Experiment gives Cs2MgSn3Se8 (P212121) a band gap of 1.92 eV (orthorhombic). When Cs<sub>2</sub>MgSn<sub>3</sub>Se<sub>8</sub> (space group P2<sub>1</sub>2<sub>1</sub>2<sub>1</sub>, orthorhombic) (structure from r2SCAN with the rVV10 vdW correction) is calculated with G0W0 from r2SCAN, the calculated band gap is 2.69 eV.

Measurements on SmRh2 (Fd-3m) find a volume of 17.61 Å³/atom (diffraction). When cubic Laves phase SmRh<sub>2</sub> is calculated with vdW-DF2, the atomic volume is 19.9 Å3/atom.